Computed values

| Formula | Symmetry | System | Theory | Volume [Å³/atom] | experiment |
|---|---|---|---|---|---|
| BeCdGeS3O | P1 | +2% biaxial strain in the (010) plane | DFT-r2SCAN | 19 | - |
| BaNi4O8 | R-3m | - | PET-OMat-S (machine-learned potential) | 14 | - |
| Ga4Se5S | Cm | - | Hartree-Fock | 30 | - |
| monoclinic BaAl<sub>2</sub>O<sub>4</sub> (barium aluminate) | C2, #5 | - | MACE-MPA-0 (machine-learned potential) | 15 | BaAl2O4 (P6322): volume 14.88 Å³/atom (diffraction) |
| trigonal Cu<sub>2</sub>GeSnY<sub>2</sub> | P3m1, #156 | - | DFT-PBEsol | 20 | - |
| tetragonal SrPt<sub>3</sub>P (strontium platinum phosphide) | I4mm, #107 | - | r2SCAN+SOC | 18 | - |
| tetragonal Nb<sub>2</sub>Rh intermetallic | I4/mcm, #140 | - | PET-OMat-S (machine-learned potential) | 17 | - |
| cubic SrMg<sub>4</sub>Sc intermetallic | F-43m, #216 | +0.8% uniaxial strain parallel to [110] | AM05 | 27 | - |
| orthorhombic SrAgZnAl<sub>2</sub> intermetallic | Imm2, #44 | - | DFT-r2SCAN | 22 | - |
| TaRuAgCu | Pmmm | - | AM05 | 15 | - |
| monoclinic Ga<sub>2</sub>InS<sub>2</sub>Se | Cm, #8 | - | r2SCAN+D3(BJ) | 25 | - |
| scheelite-type scandium vanadate | I4<sub>1</sub>/a, #88 | biaxially strained by +1.5% in the (001) plane | WC | 10 | unstrained ScVO4 (I41/amd): volume 11.79 Å³/atom (296 K, diffraction) |
| tetragonal LuInGa<sub>2</sub>N<sub>4</sub> (lutetium indium gallium nitride) | I-4, #82 | - | PET-MAD-S 1.6 (machine-learned potential) | 13 | - |
| orthorhombic CdPbSnS<sub>3</sub> (cadmium lead tin sulfide) | Pmn2<sub>1</sub>, #31 | - | DFT-HSE06 | 24 | - |
| tetragonal Nb<sub>7</sub>Pt intermetallic | I4/mmm, #139 | - | DFT-PBEsol | 17 | - |
| Al4BNSb4 | R3m | - | DFT-r2SCAN | 23 | - |
| trigonal RbSnInCl<sub>6</sub> (rubidium tin indium chloride) | P312, #149 | - | DFT-PBEsol | 33 | - |
| InGa3Al3P7 | R3m | - | GFN1-xTB (tight binding) | 22 | - |
| CaAg2SiS4 | I222 | - | r2SCAN+D3(BJ) | 21 | - |
| trigonal Ta<sub>2</sub>N (ditantalum nitride) | P-31m, #162 | - | vdW-DF3-opt1 | 13 | - |
| tetragonal YGaN<sub>2</sub> (yttrium gallium nitride) | P-4m2, #115 | +1% uniaxial strain parallel to [100] | DFT-r2SCAN | 15 | - |
| Sc2ZrN2 | R-3m | - | optB88-vdW | 14 | - |
| tetragonal Zr<sub>2</sub>Ti<sub>3</sub>VC<sub>6</sub> (zirconium titanium vanadium carbide) | P4/mmm, #123 | - | GAM | 11 | - |
| hexagonal RbAgTe (rubidium silver telluride) | P-6m2, #187 | - | DFT-PBEsol | 34 | - |